First-principles data

## LaAu<sub>2</sub>Si<sub>2</sub> [I4/mmm, no. 139]
DFT (r2SCAN) results
maximum zone-center phonon frequency without the nonanalytic correction: 420 cm⁻¹
lowest optic-mode frequency ω<sub>opt</sub>,min: 55 cm⁻¹
La vibrational wavenumber (in phase with its own images): 101 cm⁻¹

## SrCd2Ge2 [I4/mmm]
DFT (r2SCAN) results
maximum zone-center phonon frequency without the nonanalytic correction: 211 cm⁻¹
lowest optic-mode frequency ω<sub>opt</sub>,min: -4 cm⁻¹

## LaIrBeH2 [P63/mmc]
DFT (r2SCAN) results
maximum zone-center phonon frequency without the nonanalytic correction: 1982 cm⁻¹
lowest optic-mode frequency ω<sub>opt</sub>,min: 73 cm⁻¹
H vibrational wavenumber (in phase with its own images): 1282 cm⁻¹

## XeCl2 [P2/c]
r2SCAN+D3 results
maximum zone-center phonon frequency without the nonanalytic correction: 496 cm⁻¹
position of the strongest Raman peak: 495 cm⁻¹
Raman scattering efficiency of the strongest peak above 50 cm⁻¹: 2932.6 10⁻⁹ per cm and steradian
area of the strongest Raman peak normalized to the total area above 50 cm⁻¹ (LO phonons omitted): 57 %
total Raman efficiency S<sub>tot</sub> for shifts above 50 cm⁻¹ without LO lines: 5120.9 10⁻⁹ per cm and steradian

## KLuSe<sub>2</sub> [R-3m, no. 166]
DFT (r2SCAN) results
maximum zone-center phonon frequency without the nonanalytic correction: 178 cm⁻¹
position of the strongest Raman peak: 132 cm⁻¹
Raman scattering efficiency of the strongest peak above 50 cm⁻¹: 173.0 10⁻⁹ per cm and steradian
total Raman efficiency S<sub>tot</sub> for shifts above 50 cm⁻¹ without LO lines: 213.0 10⁻⁹ per cm and steradian
area of the strongest Raman peak normalized to the total area above 50 cm⁻¹ (LO phonons omitted): 81 %

## α-NaAlH<sub>4</sub>
DFT (r2SCAN) results
maximum zone-center phonon frequency without the nonanalytic correction: 1815 cm⁻¹
phonon frequency ω of the strongest Raman-active mode with 120 < ω < 400 cm⁻¹: 200 cm⁻¹
Raman efficiency of the most intense line between 120 and 400 cm⁻¹: 125.2 10⁻⁹ per cm and steradian
total Raman scattering efficiency in the 120–400 cm⁻¹ range (excluding LO modes): 237.5 10⁻⁹ per cm and steradian
area of the dominant Raman band in the 120–400 cm⁻¹ window normalised to the whole-spectrum area: 10 %
observed: highest zone-centre phonon = 1762 cm⁻¹ (Raman)

## KTlF2 [R-3m]
DFT (r2SCAN) results
maximum zone-center phonon frequency without the nonanalytic correction: 258 cm⁻¹
phonon frequency ω of the strongest Raman-active mode with 120 < ω < 400 cm⁻¹: 258 cm⁻¹
Raman efficiency of the most intense line between 120 and 400 cm⁻¹: 31.6 10⁻⁹ per cm and steradian
total Raman scattering efficiency in the 120–400 cm⁻¹ range (excluding LO modes): 33.4 10⁻⁹ per cm and steradian
area of the dominant Raman band in the 120–400 cm⁻¹ window normalised to the whole-spectrum area: 95 %

## Rb<sub>2</sub>PdC<sub>2</sub> [P-3m1, no. 164]
DFT (r2SCAN) results
maximum zone-center phonon frequency without the nonanalytic correction: 1862 cm⁻¹
fraction of the total IR intensity in the strongest line: 39 %
band strength A of the most intense infrared absorption: 137 km/mol per formula unit
volume-normalized sum of all IR mode intensities: 2.63 km/mol per Å³
observed: highest zone-centre phonon = 1842 cm⁻¹ (powder, Raman)